Calculated properties

Compound	Space group	Case	lab value	Theory	Result
rhombohedral Pt3Cu4Al	R3m, No. 160	-	-	PET-OMAD-S (machine-learned potential)	stiffness matrix element C44 46.51 GPa; Poisson's ratio (Voigt–Reuss–Hill average) 0.341; polycrystalline longitudinal sound velocity 4.459 km/s; polycrystalline transverse sound velocity 2.189 km/s; elastic-constant Debye temperature T_D 308.6 K
tetragonal Zr2Sb	I4/mmm, No. 139	-	-	r²SCAN	volume per atom 23 Å³ per atom
tetragonal LuCo2Ge2	I4/mmm, No. 139	Ga on the Ge site, 1 in 10	-	r²SCAN	substitution energy E_sub 0.3 eV
MnAu5Cu	P4/mmm	neutral Mn vacancy, 28-atom cell, from the pure elements	-	PET-OMat-S (machine-learned potential)	defect formation enthalpy ΔH_f 0.5 eV
monoclinic Mg2HfO4(100)	C2/m, No. 12	15.8 Å film	-	r²SCAN+rVV10	ionization energy 6.6 eV
hexagonal BaCa3Pd(10-10)	P63/mmc, No. 194	21.1 Å film	-	optB88-vdW	E_vac − E_F 2.5 eV
tetragonal HfIrSb	P-42m, No. 111	-	-	HSE12s+SOC	volume per atom 21 Å³ per atom
tetragonal RuSn2	I4/mcm, No. 140	-	volume = 19.37 Å³/atom (diffraction)	r²SCAN+SOC	volume per atom 20 Å³ per atom